DFT results

Y2GaAlN4 (space group Cm, #8)
functional: PBEsol
volume: 14 Å³/atom

MgZn4S5 (space group R3m, #160)
functional: SevenNet-0 (machine-learned potential)
volume: 21 Å³/atom

WCo2 (space group Fd-3m)
functional: r²SCAN
remark: doubtful
volume: 12 Å³/atom

SiO2 (silicon dioxide) (space group I41/amd, #141)
functional: non-SCC DFTB (tight binding)
volume: 8 Å³/atom
experimental value: SiO2 (P3221): volume 12.56 Å³/atom (diffraction)

Y2Pt2SnGe (space group P-4m2, #115)
functional: PBEsol
volume: 23 Å³/atom

Si (silicon) (space group Ia-3, #206)
functional: PET-OMat-S (machine-learned potential)
volume: 18 Å³/atom
experimental value: volume 18.26 Å³/atom (diffraction)

Co2PdPt3Ni2 (space group Amm2, #38)
functional: EAM (force field)
volume: 13 Å³/atom

BaTiO3 (BTO) (space group Pm-3m, #221)
functional: r²SCAN
volume: 13 Å³/atom
experimental value: volume 12.87 Å³/atom (diffraction)

Ge3Si2 (space group Cm, #8)
functional: LDA
volume: 21 Å³/atom

Ga2SeS (space group P3m1, #156)
functional: r2SCAN+D3(BJ)
volume: 23 Å³/atom

Ni2GeSi (space group P21, #4)
functional: PET-OMat-S (machine-learned potential)
volume: 12 Å³/atom

MoO3 (molybdenum(VI) oxide) (space group P6/mmm, #191)
functional: SevenNet-l3i5 (machine-learned potential)
volume: 16 Å³/atom
experimental value: MoO3 (Pnma): volume 12.69 Å³/atom (diffraction)

K2Ba3SrCa2 (space group R3m, #160)
functional: PBE
volume: 58 Å³/atom

Hf2Ta3 (space group C2/m, #12)
functional: PBE
volume: 20 Å³/atom

delta-hafnium mononitride
functional: MACE-MPA-0 (machine-learned potential)
volume: 12 Å³/atom
experimental value: volume 11.53 Å³/atom (diffraction)

WMoVS6 (space group Cm, #8)
functional: vdW-DF-cx
volume: 17 Å³/atom